GW (G0W0 from LDA) gives O3 Sn1 Sr1 (Pm-3m) (using the SrTiO3 cell parameters) a calculated band gap of 5.37 eV. As measured, unstrained O3 Sn1 Sr1 (Pnma) has a band gap of 3.9 eV (powder, 295 K, UV-Vis-NIR reflectance). revPBE+D3(BJ) gives t-Se a calculated band gap of 0.47 eV. As measured, Se (P3221) has a band gap of 1.8 eV (hexagonal selenium, quoted experimental value).